r²SCAN+D3(BJ) run on Hf2PtS4Se2 (P3m1) finished: average electron effective mass = 0.54 m₀
GGA-PBEsol run on Al5P3As2 (C2), keeping the Ga5P3As2 lattice finished: static relative permittivity = 10.8
DFT-LDA run on Hf2ZrSSe5 (Cm) finished: hole effective mass m_h* harmonically averaged over directions = 0.257 m₀
HSE run on SnPbGe2 (P3m1) finished: E_f = 0.16 eV atom⁻¹
GGA-PBEsol run on Mg2Pd3Sn2 (R3m) finished: elastic stiffness c33 = 169.6 GPa, elastic stiffness c44 = 34.80 GPa, Hill-averaged Poisson ratio = 0.350, speed of sound (longitudinal, polycrystalline) = 4.375 km s⁻¹, transverse elastic wave velocity in the polycrystal = 2.102 km s⁻¹, elastic-constant Debye temperature T_D = 267.8 K
HSE run on Zr2NbCo2 (Immm), (001) plane strained biaxially by +3.6%, remaining dimensions unchanged finished: calculated band gap = 0.00 eV
MACE-MPA-0 (machine-learned potential) run on CoRh4Al5 (P4/m) finished: softest optical mode frequency at q = 0 (negative if unstable) = 123.9 1/cm
r²SCAN+D3(BJ) run on Sr2V2O7 (C2/m) finished: calculated band gap = 3.71 eV; vs measured: Sr2V2O7 (P-1): band gap = 2.97 eV (powder, UV-visible absorption edge)